Computed values

CrFeMnO4 (Imma) by r²SCAN+U -> calculated least direct gap 1.63 eV
Pd29Se4 (P-42m) by DFT-r2SCAN -> density 10.33 g/cm³, energy above competing phases 30 meV/atom, cohesive energy 3.98 eV/atom, states at Fermi level 1.03 per eV per atom
CdTiO3 (Pna21) by DFT-r2SCAN -> net moment 0.0 μB per atom
D023 MnPd3 (I4/mmm), (114) surface by RPBE (remark: on (114), C next to Pd, O to Mn and Pd) -> energy of CO2's fragments side by side in RPBE 0.24 eV
RuSrSi (P4/nmm) by DFT-PBEsol -> net moment 0.0 μB per atom
Sc2B3C (Pmma), (210) surface by DFT-r2SCAN -> surface energy 2.5 J/m²
Nb3KO8 (Cmcm) by DFT-r2SCAN -> energy of formation -2.9 eV per atom
chalcopyrite MgGeP2, (102) slab by r²SCAN+rVV10 -> surface energy 0.9 J/m²
Rh2Y (P63/mmc) by DFT-r2SCAN -> shear modulus 54 GPa, Young's modulus 145 GPa
AcBO3 (P21/m) by DFT-r2SCAN -> energy of formation -3.4 eV per atom
Nb3TaLi4O12 (R3), neutral missing oxygen atom by DFT-HSE06 -> change of the net moment by a vacancy 0.00 μB
bastnäsite LaCO3F by DFT-r2SCAN -> net moment 0.0 μB per atom
W2HfO8 (P-31c) by DFT-HSE06 -> calculated band gap 5.0 eV
CuIr2B2 (P-3m1), slab: large by DFT-r2SCAN (remark: +0.99 eV on another face) -> adsorption energy of H2O less that of NH3 by r2SCAN 0.67 eV
W3C15As2O15 (P-1) by r²SCAN+rVV10 -> volume 16 Å³ per atom [observed: volume = 17.04 Å³/atom (diffraction)]
Al8Au3Ni (Pm-3m), (111) slab, slab: large by DFT-r2SCAN -> adsorption energy of H by r2SCAN -0.48 eV, adsorption energy of CO by r2SCAN -1.38 eV, adsorption energy of H less that of CO by r2SCAN 0.91 eV